First-principles data

| formula | symmetry | case | functional | remark | result | lab value |
|---|---|---|---|---|---|---|
| Li2AuGa | F-43m, no. 216 | - | PBEsol | - | bulk modulus K 70 GPa | - |
| BaCo4Cu5Ge4 | I4/mcm, no. 140 | - | PBE | - | a-axis lattice constant 8.241 Å; lattice parameter c 12.11 Å | - |
| W2Re2Se7Te | Pm | - | SCAN | doubtful: it includes the strain energy of another functional's geometry | formation energy from the elements -0.23 eV per atom | - |
| ZrTaCN | P4/mmm, no. 123 | - | HSE06 | - | theoretical electronic band gap 0.00 eV | - |
| CsAuF2 | R-3m, no. 166 | - | PBE+D3(BJ) | - | theoretical minimum direct energy gap 0.411 eV | - |
| Zr2Mo2InTe8 | Imm2, no. 44 | - | MACE-MPA-0 (machine-learned potential) | - | formation energy from the elements -0.49 eV per atom | - |
| ZrTa2C3 | C2/m | Immm order | LDA | - | theoretical electronic band gap 0.00 eV | - |
| shandite-type Ni3Sn2S2 | R-3m, no. 166 | - | PBEsol | - | volume 15.8 Å^3/atom | volume 16.25 Å³/atom (diffraction) |